DFT results

| compound | space group | case | functional | calculated electronic band gap [eV] | experiment |
|---|---|---|---|---|---|
| monoclinic Sn2Si3C3 | Pm, monoclinic | +1% equibiaxial strain in (100), other strain components zero | rSCAN | 0.00 | - |
| monoclinic CdMgZnTe3 | Cc, monoclinic | - | GW (G0W0@r2SCAN) | 2.59 | - |
| hexagonal HfCuSn | P6_3mc, hexagonal | under uniaxial strain of +2% in the [1-100] direction, other dimensions fixed | HSE06 | 0.00 | - |
| Ge4SSeTe2 | R3m | at 3 GPa | HISS | 0.50 | - |
| rhombohedral Sr3Y4O9 | R3, rhombohedral | - | DD-RSH-CAM | 6.69 | - |
| tetragonal LaCu4In2 | I4/mmm, tetragonal | - | vdW-DF2 | 0.00 | - |
| rhombohedral Mg2CdZn2O5 | R-3m, rhombohedral | uniaxially strained by +1.5% along [1-100] | DD-r2SCANH | 3.95 | - |
| tetragonal Zr2Au3 | P4/nmm, tetragonal | - | HSE06 | 0.00 | - |
| rhombohedral COS | R3m, rhombohedral | P = 1.5 GPa | r2SCANh | 5.73 | - |
| triclinic MgZnSi2Sb3P | P1, triclinic | uniaxially strained by -0.8% along [001] | HSE06 | 1.23 | - |
| tetragonal YCuNiP2 | I-4m2, tetragonal | - | HSE06 | 0.00 | - |
| TaNbMoMn | Imm2 | - | HSE06 | 0.00 | - |
| B1 NaF | - | - | HSE06 | 8.63 | band gap 11.5 eV |
| tetragonal Zn5Ag | P4/mmm, tetragonal | - | HSE12s | 0.00 | - |
| orthorhombic TaNbV2O10 | Amm2, orthorhombic | - | HSE06 | 2.88 | - |
| tetragonal Ba2TiTaO6 | P4/mmm, tetragonal | - | r2SCAN+D3(BJ) | 0.00 | - |